When MgGeO3 (Pbca) is measured, the optical gap is 5.68 eV (polycrystal, 295 K, diffuse reflectance).
Task: estimate the HSE06 result for MgGeO3 [Pnma, #62].
Answer: calculated least direct gap 4.70 eV

Task: estimate the r2SCAN+rVV10 result for the SrWO4(310) surface [I4_1/amd, #141].
Answer: surface energy 0.6 J/m2